Within PET-OMAD-S (machine-learned potential), CuAu-ordered Ga2PAs (P-4m2) (remark: without LO-TO splitting) is found to have a highest-frequency Γ mode without LO–TO splitting of 340 cm^-1.
Within PET-MAD-S 1.6+D3(BJ) (machine-learned potential), LiGaAsCl (I212121) (remark: without LO-TO splitting) is found to have a highest-frequency Γ mode without LO–TO splitting of 347 cm^-1.
Within PET-OMat-S (machine-learned potential), NiPdPtFe (Pmmm) (remark: without LO-TO splitting) is found to have a highest-frequency Γ mode without LO–TO splitting of 224 cm^-1.
Within SevenNet-l3i5 (machine-learned potential), Ti2LaSbO6 (Cm) (remark: without LO-TO splitting) is found to have a highest-frequency Γ mode without LO–TO splitting of 567 cm^-1.
Within DFT (PBE), Mo4BCP2 (P-3m1) (remark: without LO-TO splitting) is found to have a highest-frequency Γ mode without LO–TO splitting of 626 cm^-1.
In experiments on unstrained ZnS (F-43m), the highest zone-centre phonon is 277 cm⁻¹ (Raman scattering at room temperature). Within PET-OMat-S+D3(BJ) (machine-learned potential), 4H-ZnS ((0001)-plane biaxial strain: +1.6%, cell clamped out of plane) (remark: without LO-TO splitting) is found to have a highest-frequency Γ mode without LO–TO splitting of 334 cm^-1.
Within DFT (PBEsol), Mg2GeSiN4 (I-4) (remark: without LO-TO splitting) is found to have a highest-frequency Γ mode without LO–TO splitting of 807 cm^-1.
Within DFT (PBEsol), Al6P5As (P3m1) ((0001) in-plane biaxial strain of +1%) (remark: without LO-TO splitting) is found to have a highest-frequency Γ mode without LO–TO splitting of 466 cm^-1.